crystal	space group	system	theory	result	lab value
cubic TlO$_4$Cl	F$\bar{4}$3m, cubic	(001) biaxial strain, ε = +1.5%	PET-OMAD-S (machine-learned potential)	volume per atom 18 Å3/atom	unstrained TlO4Cl (F-43m): volume 18.36 Å³/atom (diffraction)
CrPSe$_4$	-	atomically thin sheet, -1.2% in-plane biaxial strain	DFT (PBEsol)	total magnetic moment per atom 0.5 μ_B/atom	-
monoclinic La$_3$NaAu$_2$O$_6$	C2/m, monoclinic	-	PBEsol0	computed smallest direct gap 4.771 eV	-
Mn3Au3O8	R32	-	DFT (PBEsol)	volume per atom 12 Å3/atom	-